Simulation summary

Compound; Space group; Case; Functional; Remark; Result; measured
VSe; P63/mmc; +1.2% biaxial strain in the (10-10) plane; HISS; not the ground state; largest local spin magnetic moment μ_spin 2.756 Bohr magnetons; -
1T-VSeS; P3m1; -; rev-vdW-DF2; -; "elastic modulus C13 17.47 GPa; elastic modulus C33 46.50 GPa; elastic modulus C44 17.85 GPa; Poisson's ratio (Voigt–Reuss–Hill average) 0.212"; -
TiTaNiCu2; P4/nmm; -1.2% biaxial strain in the (110) plane; GGA-PBEsol; -; "density of states within about 0.2 eV of the Fermi energy 0.532 states/eV per atom; energy relative to the unstrained structure 4.770 meV per atom; average in-plane normal stress (+ tensile, − compressive) -4.405 GPa"; -
Sr2Ti2Sb2OF2; I4/mmm; -1% biaxial strain in the (001) plane; SevenNet-0 (machine-learned potential); -; "energy relative to the unstrained structure 2.218 meV per atom; average in-plane normal stress (+ tensile, − compressive) -1.885 GPa"; -
Na2HgMnCl6; R3; spins ferromagnetic; GGA-PBEsol; -; enthalpy of formation -1.23 eV per atom; -
ErCoC; P42/mmc; -; r²SCAN; -; "density of states within about 0.2 eV of the Fermi energy 0.543 states/eV per atom; spin polarisation near the Fermi level -39.61 %; largest local spin magnetic moment μ_spin 2.914 Bohr magnetons"; -
Sc4SbS3; I4/mmm; on the lattice of Sc4AsS3; r²SCAN; -; density of states within about 0.2 eV of the Fermi energy 0.442 states/eV per atom; -
ZrNbSiGe; Pmmm; -; MACE-MPA-0 (machine-learned potential); without LO-TO splitting; highest Γ-point phonon frequency 269 1/cm; -
ScVTa2O8; P2; +1.5% biaxial strain in the (001) plane; r²SCAN; -; "maximum first-shell bond length around oxygen 2.170 Å; out-of-plane strain ε⊥ for the (001) orientation -1.322 %"; -
SrRu2Ga5; Immm; +3% shear strain between [010] and [100]; CHGNet 0.3.0 (machine-learned potential); doubtful: it relaxed to a cell whose proportions differ from the given one's by over 8%; "energy relative to the unstrained structure 0.504 meV per atom; σ_shear 0.299 GPa"; -
Fe2Au6Cu; C2/m; -; r²SCAN; -; "density of states within about 0.2 eV of the Fermi energy 0.589 states/eV per atom; spin polarisation near the Fermi level -59.95 %; largest local spin magnetic moment μ_spin 3.476 Bohr magnetons"; -
ordered Sn0.45Ge0.15Si0.4; C2; +2% uniaxial strain along [001]; BLYP; -; calculated band gap 0.00 eV; -
Li6NiOF6; I4/mmm; -; r²SCAN; -; largest local spin magnetic moment μ_spin 1.630 Bohr magnetons; -
Ca2Ir4InSi3; P-4m2; -; SevenNet-l3i5 (machine-learned potential); without LO-TO splitting; highest Γ-point phonon frequency 417 1/cm; -
WSSe; P-6m2; +1% biaxial strain in the (0001) plane, other dimensions held; GLLB-SC; -; directional harmonic mean hole mass ⟨1/mh*⟩⁻¹ 0.751 mₑ; -
Ge9C7; P3m1; -; PET-OMAD-S (machine-learned potential); doubtful: it includes the strain energy of another functional's geometry; enthalpy of formation 0.71 eV per atom; -
HfGa2; Cmcm; -; r²SCAN; -; "ρ 9.948 g/cm³; average nearest-neighbor distance ⟨dNN⟩ 2.718 Å; length of lattice vector a 3.989 Å; cell length b 14.09 Å; c 3.777 Å; mean first-shell distance at the Ga site 2.801 Å"; -
KNbS3; Amm2; -; GGA-PBEsol; doubtful: the k-mesh, or the interpolation on it, may be too coarse; shortest Nb–neighbor distance in the first coordination shell 2.233 Å; -
SiS; Cmc21; +2.25% uniaxial strain along [100]; HSE06+D3(BJ); -; "energy relative to the unstrained structure 5.810 meV per atom; σ (uniaxial, tension positive) 3.803 GPa"; -
BaPdO3; P63/mmc; -; N12; -; enthalpy of formation -1.39 eV per atom; -
MgCN2; R-3m; -2% uniaxial strain along [0001]; HSE06; -; "length of lattice vector a 3.297 Å; c 13.81 Å; ρ 2.466 g/cm³; average nearest-neighbor distance ⟨dNN⟩ 1.460 Å; shortest N–neighbor distance in the first coordination shell 1.216 Å; maximum first-shell bond length around nitrogen 1.216 Å"; unstrained MgCN2 (R-3m): a = 3.273, c = 14.128 Å (powder X-ray diffraction)
YZr8; P6/mmm; -; HSE06; -; calculated band gap 0.00 eV; -
Al2In4SbPAs4; Cm; -; GGA-PBEsol; -; enthalpy of formation -0.24 eV per atom; -
Ni9GaGe2; I4/mmm; I4/mmm order with 67% unlike pairs; N12; -; "density of states within about 0.4 eV of the Fermi energy 0.941 states/eV per atom; spin polarisation near the Fermi level -4.98 %; largest local spin magnetic moment μ_spin 0.053 Bohr magnetons"; -